DFT results

Q: What does RPBE give for hexagonal Sc5MgIn3 (P63/mcm) (compare: elements)?
A: The volume in RPBE is 23.80 Å³ per atom, the formation energy in RPBE is -0.349 eV per atom and the largest moment on an atom in RPBE is 0.13 μB.

Task: estimate the DFT (r2SCAN) result for a neutral v_{O} center in rhombohedral IrO3 (R-3c).
Answer: change of the net moment by a vacancy 0.00 μB

Task: estimate the DFT (r2SCAN) result for trigonal Ba12La8Ti8TaNb7O60 (P3m1).
Answer: density 6.36 g/cm³, energy above competing phases 29 meV/atom and cohesive energy 6.69 eV/atom

Q: What does DFT (r2SCAN) give for monoclinic Cu2GeTeS2 (Cc)?
A: The formation energy is -0.27 eV per atom.

Q: What does DFT (r2SCAN) give for tetragonal Y10Sn4C3 (I4/mmm)?
A: The elongation of the equilibrium shape is 1, the flatness of the equilibrium shape is 1.62, the share of the equilibrium shape on its main form of face is 47 %, the mean surface energy of the equilibrium shape is 0.899 J/m² and the formation energy of a 5 nm particle is -0.603 eV per atom.

Task: estimate the DFT (PBEsol) result for a (20-1)-oriented monoclinic Sc2CoSi2 surface (C2/m) (NM calculation).
Answer: work function 3.33 eV

Experiment gives Nd3GaO6 (Cmc21) a volume of 14.77 Å³/atom (diffraction).
Q: What does hybrid DFT (HSE06) give for orthorhombic Nd3GaO6 (Cmc21)?
A: The volume is 14.9 Å³ per atom.

Q: What does r²SCAN+rVV10 give for Zn4TeSe3 (I-42m)?
A: The binding energy of a hydrogen-like donor is 18.6 meV, the orbital radius of a hydrogen-like donor is 39.7 Å and the static permittivity that screens a point charge is 9.7.

Q: What does DFT (r2SCAN) give for tetragonal Dy2InGe2 (P4/mbm)?
A: The energy of the cheapest swap of two unlike atoms is 1.01 eV.

Q: What does r²SCAN+rVV10 give for a (0001)-oriented hexagonal Ta2Cr3Si surface (P63/mmc) (NM calculation)?
A: The surface energy is 3.94 J/m².

Task: estimate the DFT (r2SCAN) result for tetragonal HoCo2Ge2 (I4/mmm).
Answer: volume 15.6 Å³ per atom

Q: What does hybrid DFT (HSE06) give for Bi3SbTe6 (R3m)?
A: The calculated least direct gap is 0.92 eV and the calculated band gap with spin-orbit coupling is 0.00 eV.

Task: estimate the hybrid DFT (HSE06) result for ZnGa4As4S (R3m).
Answer: calculated least direct gap 1.50 eV and calculated band gap with spin-orbit coupling 1.38 eV

Q: What does HSEsol give for Ga8BiAs7 (F-43m)?
A: The volume is 23.3 Å³ per atom.

Task: estimate the DFT (r2SCAN) result for tetragonal Ca4MgO5 (I4).
Answer: density 3.39 g/cm³, energy above competing phases 66 meV/atom and cohesive energy 5.53 eV/atom

Task: estimate the G0W0 from r²SCAN (with r²SCAN's spin-orbit coupling added) result for tetragonal YAgTe2 (P-421m).
Answer: calculated least direct gap by G0W0 with spin-orbit coupling 1.69 eV and calculated excess of the least direct gap over the band gap by G0W0 with spin-orbit coupling 0.04 eV

In experiments on InPO4 (Cmcm), the density is 4.9 g/cm³.
Task: estimate the r²SCAN+rVV10 result for CrVO4-type InPO4 (Cmcm).
Answer: density 4.85 g/cm³, energy above competing phases -69 meV/atom and cohesive energy 5.23 eV/atom

Task: estimate the DFT (r2SCAN) result for a (010)-oriented monoclinic Sc2Zr3N4 surface (C2/m).
Answer: surface energy 1.51 J/m²

Task: estimate the the study of adsorption in HSE06 (starting from r²SCAN's structures) result for a (110)-oriented cubic Nb3Al2C surface (P4132).
Answer: adsorption energy of H by HSE06 -1.14 eV

Q: What does DFT (r2SCAN) give for tetragonal ZrTaN2 (P4/mmm)?
A: The density is 11.05 g/cm³, the energy above competing phases is 220 meV/atom, the cohesive energy is 7.24 eV/atom and the states at Fermi level is 0.39 per eV per atom.

Task: estimate the hybrid DFT (HSE06) result for TaRhSn (F-43m).
Answer: calculated least direct gap 2.09 eV and calculated band gap with spin-orbit coupling 1.46 eV

Q: What does r²SCAN+rVV10 give for tetragonal Li2CdSiSe4 (I-4)?
A: The shear modulus is 15 GPa and the Young's modulus is 40 GPa.

Task: estimate the DFT (r2SCAN) result for monoclinic Ag2CdSiS4 (Pc).
Answer: density 4.51 g/cm³, energy above competing phases -16 meV/atom and cohesive energy 3.49 eV/atom

Q: What does r²SCAN+rVV10 give for a (010)-oriented orthorhombic Sc2ZrN surface (Immm)?
A: The work function is 3.05 eV.

Q: What does DFT (r2SCAN) give for the (102) surface of BaYCuFeO5 (P4mm) (remark: may be polar)?
A: The surface energy is 1.08 J/m².

Task: estimate the DFT (r2SCAN) result for monoclinic FeCo6Ga3 (P21/m).
Answer: formation energy -0.15 eV per atom

Task: estimate the DFT (r2SCAN) result for triclinic Ni7PtSi8 (P-1).
Answer: mean energy of a set of vacancies 1.17 eV

Q: What does hybrid DFT (HSE06) give for CuBe2GaS4 (I-42m)?
A: The net magnetic moment is 0.00 μB per atom.

Task: estimate the r²SCAN+rVV10 result for tetragonal Ba3Fe2O6 (I4/mmm).
Answer: volume 15.3 Å³ per atom

Task: estimate the r²SCAN+rVV10 result for a (11-22)-oriented trigonal Hf6CO surface (P-31c).
Answer: surface energy 2.35 J/m²

Task: estimate the DFT (r2SCAN) result for V4W5Mo2 (C2/m).
Answer: formation energy -0.10 eV per atom

Q: What does DFT (r2SCAN) give for tetragonal SrCu2Zn9 (I41/amd)?
A: The volume is 15.5 Å³ per atom.